Calculations on monoclinic BAl2As2Sb in Pm, no. 6 with HSE06 yield a calculated bandgap energy of 1.48 eV.
Calculations on monoclinic ordered In0.5Ga0.5Se0.75Te0.25 in Cm, no. 8 (+2% biaxial strain in the (100) plane, other dimensions held) with HSE06+D3(BJ) yield a lowest Γ-point phonon frequency excluding acoustic modes (imaginary reported as negative) of 45.08 cm⁻¹.
Calculations on orthorhombic LiZrNO in Pmmn, no. 59 with SCAN yield a calculated bandgap energy of 2.16 eV.
With optB88-vdW, we obtain for orthorhombic Ca2Ag3 in Immm, no. 71 (on the lattice of Ca2Pd3) a calculated bandgap energy of 0.00 eV.
With HSE06, we obtain for tetragonal Zr8Pt2AgAu in I4/mmm, no. 139 (-0.8% biaxial strain in the (100) plane) a volume of 20.4 Å^3/atom.
Calculations on tetragonal Cd3SnSe4 in I-42m, no. 121 (-1% uniaxial strain along [100]) with HSEsol yield a calculated minimum direct band gap of 2.057 eV, an E(ε) − E(0) of 0.161 meV/atom and a uniaxial stress (tension positive) of -0.169 GPa.
Calculations on tetragonal ZrMoN in P4/nmm, no. 129 (at 4 GPa) with MACE-MPA-0 (machine-learned potential) yield a volume of 13.4 Å^3/atom.
Experiment gives YAlO3 (Pnma) a refractive index of 1.95 (single crystal, at 370 nm, Ce-activated). Calculations on orthorhombic yttrium orthoaluminate with HSE06+BSE yield a real part of the complex refractive index at 589 nm with excitonic effects of 2.030.
Calculations on monoclinic ordered WNbS2Te0.5Se1.5 in Pm, no. 6 with HSE06 (remark: doubtful: it includes the strain energy of another functional's geometry) yield an energy of mixing ΔE_mix (reference states: WNbS2Se2 and WNbS2Te2, both in space group R3m) of -3.232 meV/atom.
With LDA, we obtain for tetragonal HfSn2 in I4/mmm, no. 139 (on the lattice of NbSn2) a mean density of states in a window of roughly ±0.2 eV centred on EF of 0.842 states/eV per atom and an average vF of 5.045 10⁵ m/s.
Calculations on orthorhombic ordered K0.5Rb0.5AgO2 in Amm2, no. 38 with GGA-PBEsol (remark: without LO-TO splitting) yield a highest optical phonon frequency at Γ of 590 cm⁻¹.
With LDA, we obtain for InAl2GaP2Sb2 in Pm a lowest Γ-point phonon frequency excluding acoustic modes (imaginary reported as negative) of 46.98 cm⁻¹.
Calculations on orthorhombic La5Si in Cmmm, no. 65 with TM yield a mean density of states in a window of roughly ±0.2 eV centred on EF of 1.312 states/eV per atom.
With OFR2, we obtain for orthorhombic Ti3Ge2Si4 in C222, no. 21 (remark: doubtful: it includes the strain energy of another functional's geometry) an E_form of -0.45 eV atom⁻¹.
With GGA-PBEsol, we obtain for monoclinic Sc4InGaN6 in P2/m, no. 10 a Debye temperature (elastic) of 688.0 K.
Calculations on orthorhombic scandium digermanide (ScGe2) in Cmcm, no. 63 (+1.2% uniaxial strain along [001]) with LDA (remark: without LO-TO splitting) yield a highest optical phonon frequency at Γ of 281 cm⁻¹.
With GGA-PBEsol, we obtain for tetragonal Cu2HgSiS4 in I-42m, no. 121 a Debye temperature (elastic) of 299.9 K.
Calculations on cubic K3SH in Pm-3m, no. 221 with r²SCAN yield an average electron effective mass of 0.50 mₑ.
Calculations on orthorhombic ordered Ba0.5Sr1.5CoPdN in Fmmm, no. 69 (+0.5% biaxial strain in the (010) plane) with SCAN+rVV10 yield a mean density of states in a window of roughly ±0.2 eV centred on EF of 0.395 states/eV per atom.
With r2SCAN+D3(BJ), we obtain for cubic BNbO4 in F-43m, no. 216 (+2% biaxial strain in the (001) plane, other dimensions held) a total (electronic + ionic) dielectric constant of 6.0.
Experiment gives unstrained GaSe (P63/mmc) a volume of 24.24 Å³/atom (diffraction). With PET-MAD-S 1.6+D3(BJ) (machine-learned potential), we obtain for γ-gallium selenide (-0.8% uniaxial strain along [11-20]) a volume of 24.3 Å^3/atom.
Calculations on orthorhombic YCoIn2 in Cmcm, no. 63 with r²SCAN yield an E_form of -0.32 eV atom⁻¹.
Calculations on monoclinic ordered Al0.4In0.2Ga0.4As in Cm, no. 8 with r²SCAN (remark: without LO-TO splitting) yield a highest optical phonon frequency at Γ of 361 cm⁻¹.
With vdW-DF3-opt2, we obtain for orthorhombic TiRh5 in Cmmm, no. 65 a volume of 13.9 Å^3/atom.
Calculations on orthorhombic SrNiAuZn2 in Cmcm, no. 63 with HSE06 (remark: doubtful) yield a mean density of states in a window of roughly ±0.2 eV centred on EF of 0.415 states/eV per atom.
Calculations on Mn3Fe5 in R32 with MS-B86bl (remark: doubtful: it relaxed to a cell whose proportions differ from the given one's by over 8%) yield a mean density of states in a window of roughly ±0.4 eV centred on EF of 0.974 states/eV per atom, a spin polarisation of the electronic states near the Fermi level of -5.96 %, a maximum site-projected spin moment of 2.381 μ_B and a mixing energy relative to Mn and Fe in the Pm-3n structure of 36.34 meV/atom.
Calculations on monoclinic Na2LaBiS4 in P2/m, no. 10 with r²SCAN (remark: doubtful) yield an average electron effective mass of 0.41 mₑ.
Calculations on triclinic RbCdSbBr3Cl3 in P1, no. 1 with GGA-PBEsol yield a volume of 34.6 Å^3/atom.
With LDA, we obtain for cubic ordered Ba0.5Sr0.5NbO3 in Fm-3m, no. 225 (at 7.5 GPa) a mean density of states in a window of roughly ±0.2 eV centred on EF of 0.230 states/eV per atom.
With HSE06, we obtain for monoclinic Ca2Li2HfSe5 in C2/m, no. 12 a calculated bandgap energy of 1.37 eV.
With SevenNet-0 (machine-learned potential), we obtain for tetragonal TiNbO4 in I-4m2, no. 119 (+2% uniaxial strain along [001], other dimensions held) a lowest Γ-point phonon frequency excluding acoustic modes (imaginary reported as negative) of 78.17 cm⁻¹.
With PET-OMat-S (machine-learned potential), we obtain for hexagonal SrZnAg in P-6m2, no. 187 a volume of 26.6 Å^3/atom.